{"compound": "Ir1 Na1 Se2", "space_group": "R3̄m", "method": "HSE06", "theoretical band gap [eV]": 1.76}
{"compound": "chalcopyrite copper gallium telluride", "space_group": "I4̄2d", "system": "+3% uniaxial strain along [100]", "method": "r2SCAN", "energy relative to the unstrained cell [meV/atom]": 3.833, "uniaxial stress, positive in tension [GPa]": 1.540}
{"compound": "Si7 Sn1", "space_group": "P3m1", "system": "-1.6% uniaxial strain along [1-100]", "method": "PBEsol", "density of states within about 0.2 eV of the Fermi level [states/eV per atom]": 0.106, "energy relative to the unstrained cell [meV/atom]": 1.612, "uniaxial stress, positive in tension [GPa]": -1.667}
{"compound": "half-Heusler MnCoTe", "method": "LDA", "density of states within about 0.2 eV of the Fermi level [states/eV per atom]": 0.468, "mean Fermi velocity [10⁵ m/s]": 4.108, "spin polarisation near the Fermi level [%]": 99.99, "largest spin moment on one atom [μB]": 3.337}
{"compound": "Ag1 F6 Sn1", "space_group": "P1̄", "system": "+1.5% biaxial strain in the (001) plane", "method": "PBEsol", "remark": "without LO-TO splitting", "highest zone-center phonon [cm⁻¹]": 580}
{"compound": "ZnHgSe2", "space_group": "P3m1", "method": "SevenNet-l3i5 (machine-learned potential)", "elastic constant C44 [GPa]": 13.18, "Poisson's ratio (Hill average)": 0.355, "longitudinal speed of sound in a polycrystal [km/s]": 3.240, "transverse speed of sound in a polycrystal [km/s]": 1.535, "elastic Debye temperature [K]": 171.0}
{"compound": "B8P5Sb3", "space_group": "Pm", "method": "PET-OMAD-S (machine-learned potential)", "shear modulus (Hill average) [GPa]": 107.2, "Young's modulus (Hill average) [GPa]": 255.0, "Poisson's ratio (Hill average)": 0.190, "Vickers hardness (empirical estimate) [GPa]": 16.19, "longitudinal speed of sound in a polycrystal [km/s]": 7.794, "transverse speed of sound in a polycrystal [km/s]": 4.824}
{"compound": "CdCN2", "space_group": "C2/m", "measured": "CdCN2 (R-3m): volume = 13.10 Å³/atom (diffraction)", "method": "LDA", "volume [Å³ per atom]": 12.4}
{"compound": "ZnAl2SnN4", "space_group": "I-4", "method": "HSE06", "theoretical smallest direct gap [eV]": 3.072, "hole mass (harmonic mean over directions) [m_e]": 0.666}
{"compound": "lanthanum dititanate", "space_group": "C2/m", "measured": "La2Ti2O7 (P21): optical gap = 4.0 eV", "method": "r2SCAN+D3(BJ)-ATM", "theoretical band gap [eV]": 4.59}
{"compound": "Br1 I1 Sr1", "space_group": "C2/m", "measured": "Br1 I1 Sr1 (Pnma): optical gap = 5.7 eV (78 K)", "method": "DD-RSH-CAM", "theoretical band gap [eV]": 6.39}
{"compound": "Cu5 Sb1 Sn1", "space_group": "P4/mmm", "method": "HSE06", "remark": "doubtful: it relaxed to a cell whose proportions differ from the given one's by over 8%", "formation energy [eV per atom]": 0.03}
{"compound": "Li2InAlSeS3", "space_group": "P1", "system": "-0.8% biaxial strain in the (001) plane", "method": "PBEsol", "lowest optical phonon at the zone centre (negative if imaginary) [cm⁻¹]": 81.80}
{"compound": "Li2MgSnTe4", "space_group": "P2/m", "method": "r2SCAN", "formation energy [eV per atom]": -0.71}
{"compound": "S4 Sn1 Sr2", "space_group": "Ama2", "measured": "volume = 26.61 Å³/atom (diffraction)", "method": "MACE-MPA-0 (machine-learned potential)", "volume [Å³ per atom]": 27.6}
{"compound": "Cd1 Se1 Te4 Zn4", "space_group": "R3m", "method": "AM05", "remark": "doubtful: it includes the strain energy of another functional's geometry", "formation energy [eV per atom]": -0.43}
{"compound": "Cd1 Ge2 Pd1 Y1", "space_group": "I4̄m2", "method": "BEEF-vdW", "density of states within about 0.2 eV of the Fermi level [states/eV per atom]": 0.252}
{"compound": "Cd1 Cu3 Pd2", "space_group": "P4/mmm", "method": "BEEF-vdW", "volume [Å³ per atom]": 15.0}
{"compound": "yttrium orthoaluminate", "space_group": "Imma", "system": "-3% uniaxial strain along [100], other dimensions held", "measured": "unstrained YAlO3 (Pnma): refractive index = 1.938 (at 589 nm); unstrained YAlO3 (orthorhombic distorted perovskite (Pbnm), Pnma): electronic permittivity = 3.677 (single crystal, along a, 300 K, spectroscopic ellipsometry)", "method": "r2SCAN", "lowest optical phonon at the zone centre (negative if imaginary) [cm⁻¹]": 88.00, "mean electronic relative permittivity": 3.942, "long-wavelength refractive index (mean over directions)": 1.985}
{"compound": "Al8 Lu1 Zr3", "space_group": "P3m1", "method": "r2SCAN+D3(BJ)", "density of states within about 0.4 eV of the Fermi level [states/eV per atom]": 0.384}
{"compound": "Au1 Mg1 Zn2", "space_group": "I4/mmm", "system": "on the lattice of MgPdZn2", "method": "PBEsol", "density of states within about 0.2 eV of the Fermi level [states/eV per atom]": 0.304, "mean Fermi velocity [10⁵ m/s]": 9.364, "Drude plasma energy (mean over directions) [eV]": 8.019, "Drude plasma energy (in the basal plane) [eV]": 8.233, "Drude plasma energy (along c) [eV]": 7.571, "resistivity times mean free path, ρλ (mean over directions) [10⁻¹⁶ Ω m²]": 8.875}
{"compound": "B1 Pt2", "space_group": "P6₃/mmc", "method": "PET-OMat-S (machine-learned potential)", "remark": "without LO-TO splitting", "highest zone-center phonon [cm⁻¹]": 477}
{"compound": "Hg3 Se3 Te1 Zn1", "space_group": "Pm", "method": "PBEsol", "remark": "without LO-TO splitting", "highest zone-center phonon [cm⁻¹]": 211}
{"compound": "Ca1 Co1 Sn1", "space_group": "P4/nmm", "method": "PBEsol", "remark": "without LO-TO splitting", "highest zone-center phonon [cm⁻¹]": 224}
{"compound": "CaRuSi2", "space_group": "P4/mmm", "method": "HSE06", "density of states within about 0.2 eV of the Fermi level [states/eV per atom]": 0.282, "mean Fermi velocity [10⁵ m/s]": 3.206, "shear modulus (Hill average) [GPa]": 74.28, "Young's modulus (Hill average) [GPa]": 185.2, "elastic constant C11 [GPa]": 236.2, "elastic constant C12 [GPa]": 47.30}
{"compound": "GaAl2As2Sb", "space_group": "Imm2", "system": "+2.4% biaxial strain in the (010) plane", "method": "r2SCAN+D4", "volume [Å³ per atom]": 25.4}
{"compound": "Ru3 Ti4 W1", "space_group": "I4/mmm", "method": "SCAN", "formation energy [eV per atom]": -0.66}
{"compound": "Al1 As2 B2 P1", "space_group": "Imm2", "system": "+3.6% uniaxial strain along [010]", "method": "r2SCAN", "energy relative to the unstrained cell [meV/atom]": 13.82, "uniaxial stress, positive in tension [GPa]": 7.687}
{"compound": "Hg5 S2 Se1 Te2", "space_group": "C2/m", "system": "on the lattice of Sn5S2SeTe2", "method": "r2SCAN", "lowest optical phonon at the zone centre (negative if imaginary) [cm⁻¹]": -83.29}
{"compound": "Mg1 O2 Zn1", "space_group": "P6̄m2", "system": "+1.6% uniaxial strain along [1-100]", "method": "PET-MAD-S 1.6 (machine-learned potential)", "energy relative to the unstrained cell [meV/atom]": 0.786, "uniaxial stress, positive in tension [GPa]": 1.563}
{"compound": "Ca2 Cd1 Rh3", "space_group": "R3̄m", "method": "rVV10", "density of states within about 0.2 eV of the Fermi level [states/eV per atom]": 1.001}
{"compound": "scandium oxyfluoride", "space_group": "F4̄3m", "measured": "ScOF (P21/c): volume = 11.46 Å³/atom (diffraction)", "method": "OFR2", "volume [Å³ per atom]": 10.6}